Simulation summary

ZrTi2N3 in P-3m1, No. 164, +1.5% biaxial strain in the (10-10) plane by PET-OMat-S (machine-learned potential) -> volume 10.7 Å³ per atom
MgIn2S4 in Fd-3m, No. 227 by GGA-PBEsol -> volume 22.2 Å³ per atom [measured: volume = 21.80 Å³/atom (diffraction)]
Na6TaNbO16 in C2, No. 5 by GGA-PBE -> calculated E_gap 2.71 eV
NiAl3 in R-3m, No. 166 by GGA-PBE -> average DOS within approximately ±0.2 eV of the Fermi level 0.308 states/eV per atom, mean Fermi speed 6.918 10⁵ m/s
MoAsI in Pnma, at 2 GPa by PBE+D3(BJ) -> unit cell dimension a 6.270 angstrom, b-axis length 3.388 angstrom, c 12.16 angstrom, crystal density 7.658 g/cm³, average nearest-neighbor distance ⟨dNN⟩ 2.615 angstrom, minimum distance from Mo to its nearest neighbors 2.568 angstrom
SrGaSb in R3, No. 146 by GGA-PBEsol -> volume 29.9 Å³ per atom
Au3NbSe4 in P-43m, No. 215 by HSE -> calculated E_gap 1.25 eV
PtCoCuAl in Pmmm, at 9 GPa by GGA-PBEsol -> volume 12.0 Å³ per atom